First-principles data

Formula & Space group & Case & Method & Remark & Result & expt. \\
\hline
Mg$_{2}$SSe & P4/mmm & - & r2SCAN+rVV10 & - & density 3.51 g/cm³; energy above competing phases 22 meV/atom; cohesive energy 3.92 eV/atom & - \\
BiLa$_{3}$O$_{3}$Se$_{3}$ & R$\bar{3}$m & - & r2SCAN+rVV10 & - & volume 23 Å³ per atom & - \\
Pt4ZnSi3 & Pmn21 & (010) surface & DFT (PBEsol) & - & surface energy 1.7 J/m² & - \\
Sb$_{2}$Se$_{2}$Te & P$\bar{3}$m1 & - & r2SCAN+rVV10 & - & magnetic moment 0.0 μB per atom & - \\
Cs$_{2}$PtSe$_{12}$ & P2$_{1}$3 & - & hybrid DFT (HSE06) & - & calculated band gap 1.9 eV & - \\
thorium(IV) phosphide & I$\bar{4}$3d & - & DFT (r2SCAN) & - & density 8.34 g/cm³; energy above competing phases -97 meV/atom; cohesive energy 6.11 eV/atom & density = 8.506 g/cm³ (X-ray) \\
BaAg9 & C2/m & - & DFT (PBEsol) & - & bulk modulus 73 GPa & - \\
AlReSi & I4mm & - & DFT (r2SCAN) & - & static dielectric constant 36 & - \\
CaMoO$_{3}$ & Pnma & - & r2SCAN+U with independent particles and r2SCAN+U's gap, where absorption reaches 1 per μm & by direct transitions alone, 0.22 eV above the indirect gap & photon energy at which absorption reaches 1 per μm 1.48 eV & - \\
MgNa$_{2}$Si & P6$_{3}$/mmc & temperature: 600, bands: hse06, carriers: holes, doping: 19 & phonons at Γ and the response to a field (r2SCAN+rVV10) & - & static permittivity, as AMSET was given it 19.4; polar phonon's effective energy 31 meV & - \\
Ba$_{5}$BiC$_{6}$H$_{6}$TeIF$_{10}$ & P3 & - & rev-vdW-DF2 & - & formation energy -2.1 eV per atom & - \\
hexagonal tantalum disilicide & - & - & r2SCAN+rVV10 & - & volume 14 Å³ per atom & volume = 14.47 Å³/atom (diffraction) \\
zinc selenite & Pnma & - & hybrid DFT (HSE06) & - & calculated band gap 5.2 eV & - \\
Mg$_{8}$Mn$_{2}$Ni$_{3}$O$_{13}$ & P1 & - & r2SCAN+U & - & largest atomic moment 4.18 μB; magnetisation 0.09 T; lead of parallel spins over the best other order -31 meV per magnetic atom & - \\
double perovskite AlH$_{6}$K$_{2}$Na & - & - & r2SCAN+rVV10 & - & shear modulus 26 GPa; Young's modulus 61 GPa & - \\
BeI$_{4}$Sr & I4$_{1}$/a & - & r2SCAN+rVV10 & - & volume 35 Å³ per atom & - \\
Li$_{2}$N$_{4}$Nb$_{3}$ & R$\bar{3}$m & - & DFT (r2SCAN) & - & formation energy -1.1 eV per atom & - \\
NO$_{7}$Sc$_{8}$ & Pmmm & - & DFT (r2SCAN) & - & volume 11 Å³ per atom & - \\
Bi$_{2}$MoO$_{6}$ & Aea2 & (110) surface plane & DFT (r2SCAN) & - & ionization energy 6.3 eV & - \\
BaCu$_{2}$K$_{2}$O$_{3}$ & Amm2 & temperature: 300 & hybrid DFT (HSE06) & - & lattice thermal conductivity along c at 300 K by the Boltzmann equation in HSE06 1.22 W/(m K) & - \\
BiO$_{3}$V & P2$_{1}$/c & - & r2SCAN+U & with spin-orbit coupling & energy above competing phases 87 meV/atom & - \\
Bi$_{3}$FeO$_{6}$ & Cmc2$_{1}$ & - & r2SCAN+U & - & magnetic moment 0.0 μB per atom & - \\
FeGe$_{2}$LaO$_{7}$ & P2$_{1}$/c & - & DFT (r2SCAN) & - & quadrupole splitting of ⁵⁷Fe 0.85 mm/s & - \\
Mg$_{4}$N$_{12}$TeV$_{6}$ & I$\bar{4}$3m & - & hybrid DFT (HSE06) & - & calculated band gap 2.2 eV & - \\